Simulation summary

Calculations on a phosphorus-for-sulfur substitution (P(S)) in ordered SrS0.25Se0.75 [R-3m] (sublattice concentration 1/4) with PBE+D4 yield a total spin moment per cell of 1 μ_B and a largest on-site spin moment of 0.771 μ_B.
With WC, we obtain for the (0001) surface plane of hcp cobalt (d_slab = 6.0 Å) a magnetic moment of 1.67 μB per atom.
Calculations on neutral antisite cobalt on the copper sublattice (Co(Cu)) in copper cobalt sulfide (CuCo2S4) [I4_1/amd] (relative to the pure elements, supercell of 28 atoms) with PBE yield a formation energy of -0.12 eV.
With PBEsol, we obtain for AlBaO6PbTa [F-43m] (remark: doubtful) a calculated bandgap energy of 3.30 eV.
Calculations on AuCu3Mg4Sn4 [P-43m] with PET-MAD-S 1.6 (machine-learned potential) yield a V/N of 20.4 Å^3/atom.
Experimentally, the (111) surface of Cu2O (Pn-3m) has an ionisation energy of 5.78 eV ((111) face, 90 K, 6 eV laser photoemission). Calculations on the (111) surface plane of cuprite (cuprous oxide) (d_slab = 7.3 Å) with PBEsol yield an E_vac − E_VBM of 4.91 eV.
Calculations on a sheet of GeSb2Se4 [R3m] (2 layers) with rev-vdW-DF2 (remark: doubtful) yield a WF of 4.69 eV.
Calculations on ThCr2Si2-type As2BaRh2 with PBEsol yield a formation energy from the elements of -0.81 eV per atom.
Experiment gives the (110) surface of InP (F-43m) an ionisation energy of 5.69 eV ((110) face, photoelectric threshold). Calculations on the (110) surface plane of indium phosphide (InP) (d_slab = 8.3 Å) with PBEsol yield an E_vac − E_VBM of 5.23 eV.
With PBE, we obtain for neutral interstitial manganese (Mn(i)) in ilmenite-type manganese metastannate [R-3] (relative to the pure elements, supercell of 40 atoms) a formation energy of 2.90 eV.
With PBEsol, we obtain for the (100) surface plane of CaMnSn [P4/nmm] (d_slab = 4.4 Å) (remark: not the ground state) a γ_surf of 0.96 J/m2.
Calculations on a neutral Se-on-S antisite in Zn2SSe [P-4m2] (under +3% of biaxial strain in the (001) plane, 32-atom cell, from the pure elements) with PBE yield a formation energy of 0.15 eV.
With PET-OMat-S (machine-learned potential), we obtain for CoHfNiSi2 [I-4m2] an elastic stiffness c44 of 96.30 GPa.
With r2SCAN, we obtain for a neutral Mg vacancy in MgBe4Au3 [R3] (32-atom cell, from the pure elements) (remark: doubtful: it includes the strain energy of another functional's geometry) a formation energy of 1.35 eV.
With PBEsol, we obtain for HfS6TaZr [Cm] an electronic density of states near the Fermi level (within about 0.2 eV) of 0.303 states/eV per atom.
With WC, we obtain for the (11-20) surface plane of Al3As2Sb [P3m1] (d_slab = 4.2 Å) an E_vac − E_VBM of 5.36 eV.
With PBEsol, we obtain for the (010) surface plane of Al3Cu [C2/m] (d_slab = 4.2 Å) (remark: doubtful: the k-mesh, or the interpolation on it, may be too coarse) an electronic density of states near the Fermi level (within about 0.2 eV) of 0.463 states/eV per atom.
Calculations on neutral antisite zinc on the magnesium sublattice (Zn(Mg)) (site 3 of 3) in Mg2O3Zn [P2/m] (relative to the pure elements, supercell of 48 atoms) with r2SCAN yield a formation energy of 2.86 eV.
With PET-OMAD-S+D3(BJ) (machine-learned potential), we obtain for P substituting for C in Y3C2I [P-3m1] (1 in 8) an energy of substitution of -2.20 eV.
Calculations on the (10-10) surface plane of Al5InN6 [P31m] (d_slab = 4.8 Å) with HSE06@PBE yield an electron affinity of 3.62 eV.
Calculations on a neutral vacancy on the tungsten sublattice (V(W)) (site 1 of 2) in MoSe2Te2W [P3m1] (supercell of 36 atoms) with r2SCAN+rVV10 yield a mean outward relaxation of the nearest neighbours around the defect of -0.014 Å and a maximum host-atom displacement Δr_max of 0.186 Å.
When TiO2 (C2/m) is measured, the band gap is 3.0 eV (TiO2 (B), n-type). With HSE06, we obtain for TiO2(B) [C2/m] a calculated bandgap energy of 4.50 eV.
Calculations on AsIn3P2 [I-4m2] with PBE yield a lowest optical phonon frequency at Γ (imaginary shown as negative) of 54.40 cm-1.
With r2SCAN, we obtain for a substitutional nickel dopant (Ni(Pt)) in platinum (Pt) (Ni doping level: 3.7%) an electronic density of states near the Fermi level (within about 0.4 eV) of 1.523 states/eV per atom.
Calculations on Ge6Si5Sn [C2] with r2SCAN yield a calculated largest E_g near the Fermi energy of 0.688 eV and a calculated E_gap (HOMO-LUMO) of 0.688 eV.
With revPBE, we obtain for Al2Ru3Sc [P-3m1] a calculated bandgap energy of 0.00 eV.
Calculations on the (110) surface of Li [Im-3m] (4.9 Å film) with r2SCAN yield a γ_surf of 0.49 J/m2.
Calculations on ordered PbTe0.5S0.5 [P4/mmm] with PET-MAD-S 1.6 (machine-learned potential) (remark: doubtful: the cell and its end members may not have kept one structure) yield a mixing enthalpy with respect to Fm-3m PbS and Fm-3m PbTe of 91.01 meV/atom.
Experimentally, ZnSe (F-43m) has an ionisation energy of 6.7 eV (sum of band gap and electron affinity). Calculations on a nanosheet of zinc selenide (ZnSe) [P4/nmm] (number of layers: 4) with HSE06@PBE yield an E_vac − E_VBM of 6.28 eV.
With PBEsol, we obtain for a chlorine-for-nitrogen substitution (Cl(N)) (site 1 of 3) in ordered Hf0.6Zr0.4N [R-3m] (Cl doping level: 6.67%) an electronic density of states near the Fermi level (within about 0.4 eV) of 0.332 states/eV per atom.
With LDA, we obtain for the (110) surface plane of CsCl-type cobalt aluminide (d_slab = 8.0 Å) an electronic density of states near the Fermi level (within about 0.2 eV) of 0.715 states/eV per atom.
As measured, AgGaSe2 (I-42d) has a band gap of 1.79 eV (single crystal, 80 K, optical absorption edge). With HSE06, we obtain for chalcopyrite silver gallium selenide a calculated bandgap energy of 1.31 eV.